r2SCAN gives hexagonal CaCu4Ni (space group No. 187) a bulk resistivity at room temperature of 7 micro-ohm cm.
MACE-MPA-0 (machine-learned potential) gives hexagonal AlB4Mo (space group No. 191) (remark: without LO-TO splitting) a highest Γ-point phonon frequency of 843 cm^-1.
PBEsol predicts that Na6S2Se (space group I4/mmm) has a static dielectric constant ε_0 of 7.
BEEF-vdW predicts that CS14 (space group R-3m) has a lowest zone-centre optic mode frequency (negative when imaginary) of 21.39 cm^-1.
rMS-RPBEl gives cubic MnNiTaTi (space group No. 216) a mean density of states in a window of roughly ±0.2 eV centred on E_F of 1.124 states/eV per atom and a Fermi velocity averaged over the Fermi surface of 2.803 10⁵ m/s.
TM predicts that cubic HfK2O6Ru (space group No. 225) (remark: doubtful) has an E_f of -2.0 eV per atom.
DD-RSH-CAM predicts that rhombohedral BrF2Li (space group No. 166) has a computed direct band gap of 4.780 eV.
SOGGA predicts that monoclinic BaNi2O8Sr5 (space group No. 5) has a volume per atom of 16 Å^3/atom.
HSE06 gives NiPtBr6 (space group R-3) (remark: not the ground state) a volume per atom of 25 Å^3/atom.
PBEsol predicts that Zn2CdHgS3Se (space group Pm) (+2.4% biaxial strain in the (001) plane) has a computed VBM–CBM gap of 0.5 eV.
HISS gives Mo5W (space group P4/mmm) (remark: doubtful) a mean density of states in a window of roughly ±0.2 eV centred on E_F of 0.399 states/eV per atom.
PBEsol+D3 predicts that wurtzite GaN (space group No. 186) (under uniaxial strain of -2.4% in the [1-100] direction) has a computed VBM–CBM gap of 1.9 eV. In the lab, unstrained GaN (wurtzite, P63mc) shows a band gap of 3.4 eV (at Γ).
PBEsol on HSE06 bands with spin–orbit coupling gives tetragonal AlAsGa2P2 (space group No. 119) a hole mobility in the ab plane at 300 K of 323.3 cm²/(V s), a 300 K hole mobility along the crystallographic c axis of 237.2 cm²/(V s), a 300 K average hole mobility in the plane of the applied strain of 323.3 cm²/(V s) and a mobility of holes along the normal to the strained plane at T = 300 K of 237.2 cm²/(V s).
HSE06+D3(BJ) gives VCl2 (space group C2/m) a magnetization M of 0.0 μB/atom.
HSE06 predicts that hexagonal B8Cr3V (space group No. 191) has a computed VBM–CBM gap of 0.0 eV.
r2SCAN predicts that V2O5 (space group C2/m) has a volume per atom of 14 Å^3/atom. In experiments on it, the volume is 12.42 Å³/atom (diffraction).
sX-LDA gives CuAu-ordered AlCuSe2 (space group No. 115) (under uniaxial strain of +1.6% in the [110] direction) a computed direct band gap of 1.807 eV, a strain energy of 0.871 meV atom⁻¹ and a uniaxial normal stress (compression negative) of 0.830 GPa. As measured, unstrained AlCuSe2 (chalcopyrite, I-42d) has a band gap of 2.7 eV (direct).
HSE06+D3(BJ) predicts that trigonal MoS5TeV2 (space group No. 156) has a magnetization M of 0.2 μB/atom.
PBEsol predicts that tetragonal Ba2O4V (space group No. 139) has a B_0 of 116 GPa.
PBEsol predicts that CaHfNb2B8 (space group Immm) has a lowest zone-centre optic mode frequency (negative when imaginary) of 151.9 cm^-1.
MACE-MPA-0 (machine-learned potential) gives hexagonal O9Sr4Ta2 (space group No. 176) (lattice fixed to that of Ca4Ta2O9) a lowest zone-centre optic mode frequency (negative when imaginary) of -31.94 cm^-1.
vdW-DF-cx predicts that hexagonal SrZn5 (space group No. 191) has a volume per atom of 18 Å^3/atom. In the lab, SrZn5 (Pnma) shows a volume of 19.59 Å³/atom (diffraction).
r2SCAN gives Zr3RhPd2Al3 (space group P-62m) a D_calc of 7.053 g/cm^3, an average nearest-neighbor distance of 2.673 Å, a lattice parameter along the a axis of 7.170 Å, a c-axis lattice parameter of 3.545 Å and an avg. NN distance at the Rh site (9 neighbors) of 2.653 Å.
PBEsol gives bromellite (BeO) (under uniaxial strain of -0.75% in the [0001] direction) a strain energy of 0.599 meV atom⁻¹ and a uniaxial normal stress (compression negative) of -3.368 GPa.
LDA gives InGeSb (space group R-3m) an E_f of 0.1 eV per atom.
WC predicts that tetragonal N2NiPtSr4Zn2 (space group No. 139) has a computed VBM–CBM gap of 0.0 eV.
BLYP gives Mg6Si2N (space group Fm-3m) a mean density of states in a window of roughly ±0.2 eV centred on E_F of 0.435 states/eV per atom.
PET-OMAD-S (machine-learned potential) gives monoclinic O2RbSb (space group No. 15) a B_0 of 23 GPa.
rVV10 gives monoclinic AlInS6Si2 (space group No. 8) (+2.4% [100] uniaxial strain, lateral dimensions fixed) (remark: without LO-TO splitting) a highest Γ-point phonon frequency of 550 cm^-1.
WC predicts that W2IrNi (space group Pmmm) has an E_f of -0.1 eV per atom.
HSE06+D3(BJ) predicts that 3R-S2W (3 GPa) has a computed direct band gap of 2.458 eV. When S2W (3R, R3m) at ambient pressure is measured, the smallest direct gap is 2.06 eV (77 K, A exciton transition energy, exciton binding not added).
AM05 gives orthorhombic CrHf6In3Nb2 (space group No. 65) a mean density of states in a window of roughly ±0.4 eV centred on E_F of 0.878 states/eV per atom.